Rb2PtCl6 (Fm-3m): calculated and measured properties

Volume. Calculations give 26.33 Å³/atom with r²SCAN+rVV10. Experiment gives 26.82 Å³/atom (diffraction) and 26.81 Å³/atom (diffraction).

Density. Calculations give 4.06 g/cm³ with r²SCAN+rVV10. Measurements give 3.94 g/cm³ (cubic, 291 K) and 3.86 g/cm³.

Formation energy. Calculations give -1.555 eV/atom with r²SCAN+rVV10. Experiment gives -1245.6 kJ/mol, or -1.4344 eV/atom (formation enthalpy, 298 K).